Computed values

* Cu1 Nb1 O3 (No. 14), -1% biaxial strain in the (001) plane: DFT-HSE06 calculated smallest direct gap 1.947 eV, median energy of the optical transitions 6.162 eV [experiment: unstrained Cu1 Nb1 O3 (C2/m): smallest direct gap = 2.09 eV (powder, diffuse reflectance)]
* Au1 O2 Rh1 (No. 166), +5.4% shear strain between [1-100] and [0001]: SCAN0 (remark: doubtful) calculated smallest direct gap 3.437 eV
* CsPbH (P21/m): DFT-HSE06 calculated smallest direct gap 0.766 eV
* Ca2SSe (I-42d): DFT-HSE06 calculated smallest direct gap 4.267 eV
* LuIn2BiTe4 (P2/m): DFT-HSE06 (remark: doubtful: the gap is so narrow that the bands may be crossed or inverted) calculated smallest direct gap 0.812 eV
* orthorhombic ZnSiN2: mBJ calculated smallest direct gap 4.770 eV
* Ag1 C1 N1 S1 (No. 15), +6.75% shear strain between [100] and [010]: GW (G₀W₀@r2SCAN) calculated smallest direct gap 4.087 eV
* Cs2PdF3Br (Amm2), -1.5% biaxial strain in the (001) plane: DFT-HSE06 calculated smallest direct gap 3.429 eV, energy relative to the unstrained cell 1.551 meV/atom, mean in-plane stress, positive in tension -0.534 GPa
* Hg1 Pb1 S3 Se1 Zn2 (No. 8), on the lattice of CdHgZn2S3Se: DFT-HSE06 calculated smallest direct gap 2.224 eV, hole mass (harmonic mean over directions) 0.786 m_e
* Cd1 Cu2 Sn1 Te4 (No. 121), +3% uniaxial strain along [110], other dimensions held: DFT-HSE06 calculated smallest direct gap 0.521 eV
* Ba3 Hf2 Se7 (No. 139): DFT (LDA) calculated smallest direct gap 0.599 eV
* Na1 O3 Sb1 (No. 63), -2% uniaxial strain along [010]: DFT-PBEsol calculated smallest direct gap 1.100 eV [experiment: unstrained Na1 O3 Sb1 (ilmenite, R-3): band gap = 3.6 eV]
* B2 Ba1 Be2 F2 Mg1 O6 (No. 147): DFT-HSE06 calculated smallest direct gap 8.156 eV
* As2 Cd1 (No. 98), +1% biaxial strain in the (110) plane: DFT-PBEsol calculated smallest direct gap 0.779 eV
* SC16 GaAs (No. 205), +2% uniaxial strain along [110], other dimensions held: HISS calculated smallest direct gap 0.238 eV, energy relative to the unstrained cell 3.994 meV/atom, uniaxial stress, positive in tension 2.983 GPa [experiment: unstrained GaAs (zincblende, F-43m): band gap = 1.4 eV]
* Ag1 Cu3 Hf2 S4 Se2 (No. 1): DFT-HSE06 calculated smallest direct gap 1.808 eV
* Pb1 S5 Zn4 (No. 119): PBE0 calculated smallest direct gap 3.065 eV
* As1 Ga4 N1 P2 (No. 8), +3% uniaxial strain along [001]: HSE12 calculated smallest direct gap 0.476 eV
* CsGeBiI6 (P312): HISS calculated smallest direct gap 3.453 eV, shear modulus (Hill average) 3.57 GPa, Young's modulus (Hill average) 9.49 GPa, elastic constant C11 17.69 GPa, elastic constant C12 8.78 GPa, elastic constant C13 6.96 GPa
* Al4 As5 In2 Sb1 (No. 156): DFT-HSE06 calculated smallest direct gap 1.133 eV
* Ca2 Ga2 O5 (No. 46): HSEsol calculated smallest direct gap 3.854 eV, median energy of the optical transitions 10.78 eV
* orthorhombic BaTiO3: DFT-HSE06 calculated smallest direct gap 4.376 eV [experiment: BaTiO3 (tetragonal, P4mm): smallest direct gap = 3.13 eV (single crystal, 298 K, from k^2 extrapolation, optical absorption edge)]
* Pb3 Se1 Te2 (No. 139), at 3 GPa: r2SCAN+rVV10 calculated smallest direct gap 0.541 eV
* Ba1 O4 Sn3 (No. 190): DFT-HSE06 calculated smallest direct gap 2.558 eV, hole mass (harmonic mean over directions) 0.831 m_e
* Cd2Hg3S2Se3 (Cm): DFT-HSE06 calculated smallest direct gap 0.636 eV
* B1 H5 Mg1 (No. 15): PBEsol+D3 calculated smallest direct gap 4.847 eV
* ordered CdSe0.8Te0.2 (No. 160): GW (G₀W₀@r2SCAN) calculated smallest direct gap 0.987 eV [experiment: CdSe0.8Te0.2 (alloy, P63mc): band gap = 1.56 eV (film, optical absorption)]
* Hf1 Se3 (No. 11), -2% biaxial strain in the (001) plane: HSE06+D3(BJ) calculated smallest direct gap 1.080 eV
* β-Li3N (P63/mmc), +4.5% shear strain between [11-20] and [1-100]: DFT-HSE06 calculated smallest direct gap 3.359 eV, hole mass (harmonic mean over directions) 1.035 m_e, energy relative to the unstrained cell 2.468 meV/atom, shear stress 2.013 GPa
* Bi2 O1 Yb4 (No. 139): PBE0 (remark: 4f levels left out) calculated smallest direct gap 2.065 eV, median energy of the optical transitions 4.871 eV
* Pb2AuO2I (R-3m): DFT-PBEsol calculated smallest direct gap 1.742 eV
* Mo1 O4 Sr1 (No. 88), at 16 GPa: DD-RSH-CAM calculated smallest direct gap 6.759 eV